DFT results

Q: What does r2SCAN give for orthorhombic NbWB$_{2}$ (Amm2)?
A: The theoretical band gap is 0.0 eV.

Q: What does HSE06 give for orthorhombic SrCaMg$_{4}$Ga$_{2}$Sn$_{2}$ (Amm2)?
A: The theoretical band gap is 0.0 eV.

Q: What does HSE06 give for CdSiN2 (I-42d) (at 15 GPa)?
A: The theoretical band gap is 3.5 eV.

Q: What does HSE06 give for monoclinic In$_{3}$BN$_{2}$P$_{2}$ (Pm)?
A: The theoretical band gap is 0.0 eV.

Task: estimate the r²SCAN+rVV10 result for orthorhombic Sr$_{2}$HfO$_{4}$ (Pbam).
Answer: theoretical band gap 3.9 eV

Task: estimate the r2SCAN result for w-BN (P6$_{3}$mc) (ε_[11$\bar{2}$0] = -3%, uniaxial).
Answer: theoretical band gap 5.4 eV
In the lab, unstrained BN (hexagonal (hBN), P63/mmc) shows an optical gap of 5.9 eV (electron energy loss spectroscopy).

Q: What does LDA give for orthorhombic Ge$_{5}$C (Imm2)?
A: The theoretical band gap is 0.0 eV.

Q: What does DD-RSH-CAM give for tetragonal Hf$_{2}$Rh$_{2}$AsP (P$\bar{4}$m2)?
A: The theoretical band gap is 1.2 eV.